Formula; Space group; System; Theory; Remark; Result; experiment
AlGeTe3; #162; -; r2SCAN; -; calculated energy gap 1.38 eV; -
AgBi2CuO4; #187; -; MACE-MPA-0 (machine-learned potential); -; mean atomic volume 18.2 Å³/atom; -
CaNNi; #123; -; PBEsol; -; "average DOS within approximately ±0.2 eV of the Fermi level 0.493 states/eV per atom; average electron speed at the Fermi level 4.618 10⁵ m/s; G_Hill 59.51 GPa; Hill Young's modulus E_H 151.4 GPa; elastic constant C11 150.3 GPa; elastic constant C12 65.13 GPa"; -
CdGeN2; R-3m; -; LDA; -; calculated energy gap 0.00 eV; -
Ni3PtSe6; #146; -; rVV10; -; average DOS within approximately ±0.2 eV of the Fermi level 0.602 states/eV per atom; -
Cr7Ge; #200; -1% biaxial strain in the (111) plane; PET-OMat-S (machine-learned potential); -; "E(ε) − E(0) 2.643 meV per atom; average in-plane stress (tensile positive) -3.619 GPa"; -
ordered CdS0.6Te0.4; #44; +1.5% biaxial strain in the (010) plane, other dimensions held; PET-OMat-S (machine-learned potential); -; "E(ε) − E(0) 4.092 meV per atom; average in-plane stress (tensile positive) 1.411 GPa"; -
GaGe2Ir3; #191; on the lattice of Co3GaGe2; HSE03; -; calculated energy gap 0.00 eV; -
rock salt GaN; -; +1.5% biaxial strain in the (110) plane; PET-OMat-S (machine-learned potential); -; mean atomic volume 10.0 Å³/atom; unstrained GaN (P63mc): volume = 11.52 Å³/atom (diffraction)
Fe2PtRh5; #139; -; r2SCAN; -; "average DOS within approximately ±0.2 eV of the Fermi level 0.744 states/eV per atom; near-E_F spin polarization -3.17 %; maximum local spin moment 3.354 μ_B"; -
GeORb; #139; -; r2SCAN; -; "R at 589 nm 90.12 %; refractive index at 589 nm 0.072; 589 nm extinction coefficient 1.327; refractive index at 193 nm 1.694; 193 nm extinction coefficient 1.345"; -
Sr2LuFeO6; Fm-3m; -2% biaxial strain in the (001) plane; PBEsol; not the ground state; "maximum local spin moment 2.308 μ_B; E(ε) − E(0) 12.08 meV per atom; average in-plane stress (tensile positive) -7.793 GPa"; -